{"formula": "orthorhombic PbCu2Te3", "sg": "Imm2", "xc": "PBEsol", "volume [Å³ per atom]": 28.9}
{"formula": "monoclinic ordered LiGaSe1.5Te0.5", "sg": "C2", "xc": "HSE06", "volume [Å³ per atom]": 24.9}
{"formula": "tetragonal AlMn", "sg": "P4/mmm", "case": "at p = 10 GPa", "xc": "HISS", "remark": "doubtful", "volume [Å³ per atom]": 13.8}
{"formula": "cubic AlNiFeTi", "sg": "F-43m", "xc": "PET-OMat-S (machine-learned potential)", "volume [Å³ per atom]": 12.5}
{"formula": "trigonal ordered In0.25Ga0.75P0.5Sb0.5", "sg": "P3m1", "xc": "PBEsol", "volume [Å³ per atom]": 25.6}
{"formula": "rutile SnO2", "sg": "P4_2/mnm", "case": "+1% (100) biaxial strain", "xc": "PBEsol", "volume [Å³ per atom]": 12.3, "lab value": "unstrained SnO2 (P42/mnm): volume 11.91 Å³/atom (diffraction)"}
{"formula": "tetragonal NaLiO", "sg": "P4/nmm", "xc": "r²SCAN", "volume [Å³ per atom]": 12.0}
{"formula": "cubic Sc2SrO4", "sg": "Fd-3m", "xc": "MACE-MPA-0 (machine-learned potential)", "volume [Å³ per atom]": 14.4}